LiBe2F5 (#4) by DFT (r2SCAN) -> average volume per atom 10.8 Å3/atom
BaAg2SiSe4 (#121) by r2SCAN+rVV10 -> average volume per atom 25.7 Å3/atom
MoO3 (#129) by r2SCAN+D4 -> average volume per atom 14.1 Å3/atom; vs expt.: MoO3 (Pnma): volume 12.69 Å³/atom (diffraction)
Li2O2 (#71) by DFT (r2SCAN) -> average volume per atom 8.2 Å3/atom; vs expt.: Li2O2 (P63/mmc): volume 8.47 Å³/atom (diffraction)
Li2Sn2Ge (P4/mbm) by DFT (r2SCAN) -> average volume per atom 20.9 Å3/atom
K2HI2O6Cl (Pca21) by DFT (r2SCAN) -> average volume per atom 17.7 Å3/atom
MgIr8 (#139) by DFT (PBEsol) -> average volume per atom 14.2 Å3/atom
CaSn2Br6 (P-31m) by r2SCAN+rVV10 -> average volume per atom 33.5 Å3/atom
RaPoO3 (#161) by hybrid DFT (HSE06) -> average volume per atom 18.3 Å3/atom
CuThNTe (P4/nmm) by DFT (r2SCAN) -> average volume per atom 20.3 Å3/atom
K2Pb2O3 (I213) by DFT (r2SCAN) -> average volume per atom 21.5 Å3/atom; vs expt.: volume 21.31 Å³/atom (diffraction)
La2SnSe4 (#5), nonmagnetic calculation by r2SCAN+rVV10 -> average volume per atom 26.9 Å3/atom
YRuH3 (Pm-3m) by DFT (r2SCAN) -> average volume per atom 9.6 Å3/atom
LaZn2Si2 (#139) by DFT (PBEsol) -> average volume per atom 18.1 Å3/atom
Sc3GaO (#221) by DFT (r2SCAN) -> average volume per atom 16.3 Å3/atom
BiNbO4 (C2/c) by DFT (r2SCAN) -> average volume per atom 13.2 Å3/atom; vs expt.: BiNbO4 (P-1): volume 13.55 Å³/atom (diffraction)